Calculated properties

crystal & symmetry & case & experiment & functional & remark & result \\
\hline
tetragonal CaHgBiF & P4/nmm & - & - & DFT-PBEsol & - & density of states within about 0.2 eV of the Fermi level 0.192 states/eV per atom \\
chalcopyrite MgGeAs2 & - & on the lattice of CdGeAs2 & - & MS2 & - & hole mass (harmonic mean over directions) 0.199 m_e \\
monoclinic Pb2HfGeN4 & Cm & +1% uniaxial strain along [100] & - & HSE06@PBE & - & calculated band gap 2.59 eV \\
monoclinic MoRuSe2Te2 & P2/m & - & - & PET-OMat-S (machine-learned potential) & - & volume 21.8 Å³/atom \\
orthorhombic Hf2TiNbN4 & Pmn21 & -2% biaxial strain in the (001) plane & - & DFT-PBE & - & density of states within about 0.4 eV of the Fermi level 0.344 states/eV per atom; energy relative to the unstrained cell 17.43 meV/atom; mean in-plane stress, positive in tension -12.89 GPa \\
tetragonal ordered Zr0.25Ti0.75O2 & P-4m2 & +3% uniaxial strain along [001], other dimensions held & - & DFT-PBE & - & energy relative to the unstrained cell 6.596 meV/atom; uniaxial stress, positive in tension 5.765 GPa \\
rhombohedral Ga4Cl7 & R-3m & - & - & DFT (r2SCAN) & - & volume 27.0 Å³/atom \\
YZn5 & P6/mmm & - & - & DFT-PBE & - & density of states within about 0.2 eV of the Fermi level 0.344 states/eV per atom \\
cubic CdO & Fm-3m & - & volume = 12.94 Å³/atom (diffraction) & DFT (r2SCAN) & - & volume 13.2 Å³/atom \\
Sb2Te3 & - & 2D slab & - & PW91 & - & electron affinity 4.42 eV \\
Li2SnWO6 & R3 & - & - & DFT (r2SCAN) & - & lattice constant a 5.129 Å; lattice constant c 13.71 Å; density 6.581 g/cm³; mean distance to the nearest neighbour 1.944 Å \\
HfVO4 & P-4m2 & - & - & SevenNet-l3i5 (machine-learned potential) & without LO-TO splitting & highest zone-center phonon frequency 644 cm-1 \\